Simulation summary

TbPO4 in I41/amd | RPBE | compression modulus: 117 GPa
C2CeNi in Amm2 | r2SCANh, Reuss's bound, as under hydrostatic pressure | compression modulus: 132 GPa
half-Heusler NiSnZr | r2SCAN+D3 | compression modulus: 136 GPa
PbBrF in P4/nmm | r2SCAN, Reuss's bound, as under hydrostatic pressure | compression modulus: 34 GPa
B1 BrRb | HSEsol | compression modulus: 14 GPa [measured: bulk modulus = 13 GPa (NaCl structure, 298 K, adiabatic)]
sylvanite AgAuTe4 | RPBE, Reuss's bound, as under hydrostatic pressure | compression modulus: 14 GPa [measured: bulk modulus = 41.1 GPa (low-pressure monoclinic P2/c, single crystal, 300 K, high-pressure XRD)]
orthorhombic FeGdO3 | HSEsol | compression modulus: 205 GPa [measured: bulk modulus = 182 GPa (FeGdO3-type perovskite, isothermal, from high-pressure compression)]
B2Bi2O7Zn in Pba2 | LDA | compression modulus: 115 GPa
BaO4S in Pnma | PET-OMat, Reuss's bound at 300 K, on a structure that the potential relaxed and DFT didn't | compression modulus: 44 GPa [measured: bulk modulus = 53 GPa (barite, isotropic polycrystalline average)]
AuIn2 in Fm-3m | r2SCAN0 | compression modulus: 74 GPa
NaCaB5O6(OH)6·5H2O in P-1 | r2SCAN+rVV10, Reuss's bound at 300 K | compression modulus: 38 GPa
β-GaS | vdW-DF-cx | compression modulus: 32 GPa [measured: bulk modulus = 37 GPa]